First-principles data

According to GGA-PBEsol, monoclinic PbZnS2 [#8] (remark: doubtful) has a mean electron mass of 0.20 m_e.
At the LAK level, trigonal gadolinium scandate [#156] shows a volume of 13.1 Å³/atom. Experiment gives GdScO3 (Pnma) a volume of 12.47 Å³/atom (diffraction).
At the GGA-PBEsol level, tetragonal AgBiO2 [#99] (at p = 3 GPa) shows a lattice constant a of 4.026 Å, a density of 10.17 g/cm³, a mean distance to the nearest neighbour of 2.273 Å, a shortest distance from Ag to its first shell of neighbours of 2.306 Å, a longest distance from Ag to its first shell of neighbours of 2.306 Å and a change in volume of -4.548 %.
According to r²SCAN+rVV10, a 2D form of copper(II) bromide (remark: doubtful: it relaxed to a cell whose proportions differ from the given one's by over 8%) has a net moment of 0.33 μB/atom.